Computed values

| Formula | Symmetry | System | Method | Remark | Calculated Eg [eV] | experiment |
|---|---|---|---|---|---|---|
| intermetallic Cr3FeAl4 | P4/mmm | - | r2SCAN+rVV10 | not the ground state | 0.00 | - |
| intermetallic La3Al2In4 | C2/m | - | HSE06 | - | 0.00 | - |
| yttrium lutetium aluminum oxide YLuAl2O6 | P-3m1 | - | HSE06 | - | 5.31 | - |
| intermetallic Pd3Cu3Au2 | Cmmm | under biaxial strain of +1% in the (001) plane | HSE06 | - | 0.00 | - |
| rubidium manganese vanadium fluoride RbMnVF6 | P312 | - | PBEsol | - | 0.00 | - |
| calcium silver zinc silicide CaAgZnSi2 | I-4m2 | - | PBEsol | - | 0.00 | - |
| B2 RuGa | Pm-3m | +1.5% equibiaxial strain in (001), other strain components zero | LDA | - | 0.00 | - |
| IrTeF | P3m1 | - | HSE06+D3 | - | 1.54 | - |
| SnPt2S2Se4 | P3m1 | uniaxial strain ε = -1.2% along [1-100] | r2SCAN+D3(BJ) | - | 0.00 | - |
| intermetallic AuCuZn2 | Pmmn | under biaxial strain of -1.6% in the (001) plane | HSEsol | - | 0.00 | - |
| intermetallic W3Cr2 | P4/mmm | - | HSE06 | - | 0.00 | - |
| Rb2TeO2F4 | I4/m | uniaxial strain ε = -0.75% along [100] | HSE06 | - | 5.38 | - |
| Pb2Hg2Se3Te | P3m1 | - | r²SCAN | doubtful: the gap is so narrow that the bands may be crossed or inverted | 0.13 | - |
| 1T-titanium diselenide | P-3m1 | - | TM | - | 0.00 | band gap = 0.07 eV (1T, normal state (1x1x1), 300 K, earlier equilibrium experiments) |
| TiB | Pnma | +2.4% biaxial strain in the (010) plane, other dimensions held | PBEsol | - | 0.00 | unstrained TiB (Pnma): band gap = 0 eV (a metal, no gap) |
| lanthanum scandium gallium nitride LaSc6GaN8 | C2/m | - | r²SCAN | - | 0.00 | - |
| Mg3MoN3 | Cmcm | - | r²SCAN | - | 0.00 | - |
| CS2 | P42/mnm | - | rVV10 | - | 2.55 | - |
| strontium copper zinc germanide SrCuZnGe2 | I-4m2 | - | vdW-DF-C09 | - | 0.00 | - |
| RbBrI6 | R-3m | - | LDA | - | 0.63 | - |
| Mg3Al3Si2TaO14 | P321 | - | HSE06 | - | 6.06 | - |
| intermetallic W5Ag3 | Cmm2 | - | HSE06 | - | 0.00 | - |
| zinc-blende CdSe | F-43m | - | LDA | - | 0.31 | band gap = 1.7 eV (sphalerite, 300 K, direct) |
| Ta2GaC MAX phase | P6_3/mmc | - | PBEsol | - | 0.00 | - |